Computed values

According to MACE-MPA-0 (machine-learned potential), ordered BaMnSn₀.₇₅Ge₀.₂₅ in #107 (remark: not the ground state) has an enthalpy of formation of -0.3 eV/atom. According to GFN1-xTB (tight binding), ordered Ge₀.₂₅Si₀.₇₅ in #10 ((010)-plane biaxial strain: -1.5%, cell clamped out of plane) (remark: without LO-TO splitting) has a highest-frequency Γ mode without LO–TO splitting of 468 1/cm. When Ge0.25Si0.75 (diamond-type random alloy, Fd-3m) is measured, the highest zone-centre phonon is 502 cm⁻¹ (film, 300 K, Raman scattering). At the HSE06 level, stannite-type CuMn2InSe4 in I-42m (-0.75% biaxial strain in the (001) plane) shows a computed VBM–CBM gap of 1.9 eV. At the HISS+SOC level, CuPb₂As₃ in #9 (-1.5% isotropic strain within the (010) plane) shows a computed VBM–CBM gap of 0.0 eV. At the HSE06 level, AuGeBi in #156 shows a C13 of 53.61 GPa, a C33 of 79.83 GPa, a C44 of 26.29 GPa, a Poisson's ratio (Voigt–Reuss–Hill average) of 0.365, a longitudinal acoustic velocity (polycrystalline average) of 2.303 km/s and an aggregate shear-wave velocity V_S of 1.061 km/s. At the r2SCAN+SOC level, Zn3MoN4 in Pmn21 (-3% biaxial strain in the (001) plane, other dimensions held) shows a computed direct band gap of 2.725 eV. According to r2SCAN, Ga₃PSb₂ in #119 (under an applied pressure of 0.5 GPa) has a change in cell volume of -0.797 %. At the MACE-MPA-0 (machine-learned potential) level, TiTaNbRu₃ in #99 shows a lowest Γ-point phonon frequency excluding acoustic modes (imaginary reported as negative) of 61.78 1/cm. At the r2SCAN level, CuPt3 in Pmmm shows an aggregate shear-wave velocity V_S of 1.779 km/s and a Debye temperature from elastic constants of 245.2 K. At the PET-MAD-S 1.6 (machine-learned potential) level, AuGaTe2 in I-42d (on the lattice of AuAlTe2) (remark: without LO-TO splitting) shows a highest-frequency Γ mode without LO–TO splitting of 198 1/cm. According to PBEsol, RbMoF₆ in #148 has an enthalpy of formation of -2.7 eV/atom. In the lab, it shows a formation enthalpy of -2099 kJ/mol, or -2.719 eV/atom (298 K, alkaline hypochlorite hydrolysis calorimetry). At the MACE-MPA-0 (machine-learned potential) level, Na2PbSnCl6 in R3 shows an enthalpy of formation of -1.5 eV/atom. At the r2SCAN level, MgCd₅Se₄Te₂ in #156 shows a computed direct band gap of 0.710 eV. At the mBEEF level, VNi₃Se₄ in #215 shows an enthalpy of formation of -0.4 eV/atom. At the SevenNet-0 (machine-learned potential) level, Sr₂CuO₃ in #71 (-1.2% isotropic strain within the (001) plane) shows a lowest Γ-point phonon frequency excluding acoustic modes (imaginary reported as negative) of 112.2 1/cm. According to r2SCAN, Cs₂PbCl₅Br in #107 (remark: without LO-TO splitting) has a highest-frequency Γ mode without LO–TO splitting of 264 1/cm. At the SevenNet-l3i5 (machine-learned potential) level, CaLa₂ZrO₆ in #146 shows a lowest Γ-point phonon frequency excluding acoustic modes (imaginary reported as negative) of 109.3 1/cm. At the r2SCAN level, ScInGaN₃ in #156 shows an average volume per atom of 11 Å³/atom. At the HSE06 level, Hf4CuZnN2 in P-6m2 shows an average volume per atom of 15 Å³/atom. According to HSE06, K₅AuO₂S in #123 has a lowest Γ-point phonon frequency excluding acoustic modes (imaginary reported as negative) of 51.47 1/cm. According to HSE06+D3(BJ), ordered Al₂S₂Te₀.₅Se₀.₅ in #8 has a computed VBM–CBM gap of 1.5 eV. According to LDA, TaMo₂S₅Se in #156 has an enthalpy of formation of -1.1 eV/atom. According to SCAN+rVV10, Sn2GePb5 in Cmm2 has an average volume per atom of 36 Å³/atom. At the PBEsol level, TiTa₂C₂ in #71 shows a lowest Γ-point phonon frequency excluding acoustic modes (imaginary reported as negative) of 163.0 1/cm. At the LDA level, ordered In₀.₃₇₅Ga₀.₆₂₅Se₀.₆₂₅S₀.₃₇₅ in #156 (+0.75% isotropic strain within the (0001) plane) shows an E_strain of 0.900 meV atom⁻¹ and a direction-averaged in-plane stress σ_ip (positive for tension) of 0.780 GPa. At the PBEsol level, La₃SnO in #221 shows a bulk modulus B_0 of 78 GPa. According to HSE06, CaSe3 in Aea2 has a computed VBM–CBM gap of 1.0 eV. At the HSE06 level, Ag₂InSnSb₂ in #160 (uniaxially strained by -2.25% along [0001]) shows an average DOS within approximately ±0.2 eV of the Fermi level of 0.289 states/eV per atom, an E_strain of 1.278 meV atom⁻¹ and a uniaxial stress (tension positive) of -0.722 GPa. According to r2SCAN+rVV10, TiNiCu in #107 has an enthalpy of formation of -0.3 eV/atom. According to HSEsol+SOC, In4Al3P4Sb3 in R3m has a computed VBM–CBM gap of 0.0 eV. At the HSE06 level, Ca₂AgPtIn₄ in #38 shows a computed VBM–CBM gap of 0.0 eV. At the AK13 level, BePb₃S₂Te₂ in #160 shows an electron effective mass of 1.14 m_0.